Simulation summary

With B3LYP, we obtain for EuIn<sub>2</sub>As<sub>2</sub> (#194) an enthalpy of formation of -0.8 eV/atom.

Calculations on NaMgF3 (Pnma) with r2SCAN+D4 yield an enthalpy of formation of -3.5 eV/atom. When it is measured, the formation enthalpy is -1716 kJ/mol (298 K).